Calculated properties

* SrMg6Sn2 [P4/mmm], Sb substituting for Sn, 1 in 8: r2SCAN+SOC (remark: doubtful) density of states within about 0.4 eV of the Fermi level 0.338 states/eV per atom
* La2Cu2Ga [C2/m]: r2SCAN lattice constant a 7.014 Å, lattice constant b 9.184 Å, lattice constant c 4.338 Å
* Pb4SnSeTe4 [I4mm]: vdW-DF3-opt1 calculated band gap 0.32 eV
* delta-gallium monoselenide [P6_3mc], point defect Te_Se (site 3 of 4), 1 in 24: LDA calculated widest gap near the Fermi level 0.673 eV, calculated gap between filled and empty levels 0.673 eV [measured: GaSe (P63mc): band gap = 3.5 eV (film, 1 layer, 77 K, scanning tunnelling spectroscopy)]